- zirconium palladium selenide Zr6PdSe2, film, in (10-10) orientation,, ~13 Å thick, indexed on the ordered crystal's axes, outermost Zr replaced by Ti: HSE06 total magnetic moment per atom 0.26 μB/atom
- intermetallic Co2PdNi2, film, in (10-11) orientation,, with a thickness of about 9 Å, orientation given in the ordered crystal's own axes: r²SCAN total magnetic moment per atom 1.12 μB/atom
- intermetallic MgNbCo2 (P4/mmm, no. 123): LDA total magnetic moment per atom 0.01 μB/atom
- intermetallic Mg2MnNi3 (10-10) (P6_3/mmc, no. 194), 8.4 Å thick film: HSE06 total magnetic moment per atom 0.92 μB/atom
- Sn2VNbS6Se2 (Cm, no. 8): PBEsol total magnetic moment per atom 0.10 μB/atom
- MnGeSe4 (P2/m, no. 10): r²SCAN+rVV10 total magnetic moment per atom 0.46 μB/atom
- intermetallic Co2AgAl (P3m1, no. 156): HSE06 total magnetic moment per atom 1.03 μB/atom
- intermetallic Ni4Zn (110) (I4/m, no. 87), 11.7 Å thick film: LDA total magnetic moment per atom 0.27 μB/atom
- tin manganese telluride Sn2MnTe4 (C2/m, no. 12), (110) face, 11.7 Å thick film: r²SCAN total magnetic moment per atom 0.53 μB/atom
- intermetallic Ta2Nb3Fe (Cm, no. 8): r²SCAN total magnetic moment per atom 0.08 μB/atom
- gadolinium copper oxide Gd2CuO4 (I4/mmm, no. 139): PBEsol total magnetic moment per atom 2.00 μB/atom
- TbSeO3Cl (010) (Pnma, no. 62), 3.5 Å thick film: HSE06 total magnetic moment per atom 1.00 μB/atom
- intermetallic RuRhCoAl (11-20) (P3m1, no. 156), 4.1 Å thick film: HISS total magnetic moment per atom 1.12 μB/atom
- Ca2CoTeO6 (P21/c), (010) surface, 11.2 Å film: r²SCAN total magnetic moment per atom 0.40 μB/atom
- vanadium tin sulfide VSnS4 (P2/c, no. 13), ultrathin sheet, 1-layer: HISS total magnetic moment per atom 0.17 μB/atom
- Pd2Ni (I4/mmm), (001) surface, 21.8 Å film: PBEsol total magnetic moment per atom 0.51 μB/atom
- CoPt3 (Pmmm): PBEsol total magnetic moment per atom 0.71 μB/atom [experiment: Co0.25Pt0.75 (Pm-3m): saturation moment per atom 0.7 μB]
- intermetallic Co4PdAl5 (101) (P4/mmm, no. 123), 11.0 Å thick film: BEEF-vdW total magnetic moment per atom 0.22 μB/atom
- intermetallic RuNi3Cu2 (11-20) (P3m1, no. 156), 7.6 Å thick film: PBEsol total magnetic moment per atom 0.31 μB/atom
- Co6Ru3In2MgC3 (C2/m, no. 12): r²SCAN total magnetic moment per atom 0.33 μB/atom
- cesium gadolinium telluride CsGdTe4 (P4/nbm, no. 125): LDA+U total magnetic moment per atom 1.17 μB/atom
- intermetallic MnCo4Al5 (110) (P4/mmm, no. 123), 4.0 Å thick film: optPBE-vdW total magnetic moment per atom 0.38 μB/atom
- Fe6NiPtB8 (C2): r²SCAN total magnetic moment per atom 0.51 μB/atom
- intermetallic Zr3FeCo2Ga3 (P-62m, no. 189): PBEsol total magnetic moment per atom 0.07 μB/atom